With r2SCAN+rVV10, we obtain for ordered CdTe0.25S0.75 [Pmn2_1, No. 31] a B_0 of 57 GPa. With r2SCAN, we obtain for Ti2Ca2BaO7 [I4/mmm, No. 139] a B_0 of 160 GPa. With PBEsol, we obtain for Sc8As4Se3 [C2/m, No. 12] a B_0 of 83 GPa. Calculations on Sc2TiO5 [Cmc21] with r2SCAN+rVV10 yield a B_0 of 176 GPa. As measured, CuAl2 (I4/mcm) has a bulk modulus of 117 GPa (powder, equation of state fit). Calculations on theta-CuAl2 [I4/mcm] with r2SCAN yield a B_0 of 114 GPa. With r2SCAN, we obtain for VCaNaO4 [Cmcm, No. 63] a B_0 of 80 GPa. Calculations on Mg8HgZn3Te12 [P1] with r2SCAN+rVV10 yield a B_0 of 42 GPa. With r2SCAN, we obtain for Mn3BaO6 [C2/m, No. 12] a B_0 of 139 GPa. With r2SCAN, we obtain for In6Ca2BaO12 [P-6, No. 174] a B_0 of 150 GPa. With r2SCAN, we obtain for GaTaHfC [P-3m1, No. 164] a B_0 of 177 GPa. With r2SCAN, we obtain for ZrHfO [P2_1/c, No. 14] a B_0 of 177 GPa. With r2SCAN, we obtain for Al5Sb3Te3 [Pmm2] a B_0 of 39 GPa. Calculations on NiAs-type IrSb with PBEsol yield a B_0 of 181 GPa. With r2SCAN, we obtain for Ni3Pt4 [R3] a B_0 of 220 GPa. Calculations on NiVP [Pnma, No. 62] with LDA yield a B_0 of 253 GPa. Calculations on AlBa4Si3 [Pmm2, No. 25] with r2SCAN yield a B_0 of 31 GPa. With r2SCAN+rVV10, we obtain for AlHf4P [I422, No. 97] a B_0 of 141 GPa. Calculations on ordered Hf0.75Zr0.25N [P-6m2, No. 187] with r2SCAN yield a B_0 of 268 GPa. With r2SCAN, we obtain for Ta3Y2Si4 [Pnma, No. 62] a B_0 of 153 GPa. Calculations on Zr2SbP [P63/mmc] with r2SCAN yield a B_0 of 121 GPa. Calculations on Ti4Ga2Ba2O13 [C2/m, No. 12] with r2SCAN+U yield a B_0 of 146 GPa. Calculations on BiSrO2Cl [Cmcm, No. 63] with r2SCAN yield a B_0 of 46 GPa. With r2SCAN, we obtain for Al2InPd5 [Cmmm, No. 65] a B_0 of 160 GPa. Calculations on Ga2Co3Mn3 [Pmmm, No. 47] with r2SCAN yield a B_0 of 103 GPa. Calculations on Nb4BeCu8Y3Sr8O32 [P1, No. 1] with r2SCAN+U yield a B_0 of 130 GPa. Calculations on CuGeAsSe [R3m, No. 160] with r2SCAN yield a B_0 of 70 GPa. Calculations on Th4Si3S [Cmmm, No. 65] with r2SCAN yield a B_0 of 96 GPa. With r2SCAN, we obtain for Mo16Ni31Ir [Fmm2] a B_0 of 259 GPa. With r2SCAN, we obtain for Ti4HfPb5O15 [Cm, No. 8] a B_0 of 81 GPa. Calculations on GaRu6Co [P4/mmm, No. 123] with r2SCAN yield a B_0 of 276 GPa. Calculations on Ni17LaCa [R3m, No. 160] with r2SCAN yield a B_0 of 154 GPa. Calculations on Cu7KS4 [P1, No. 1] with r2SCAN yield a B_0 of 53 GPa.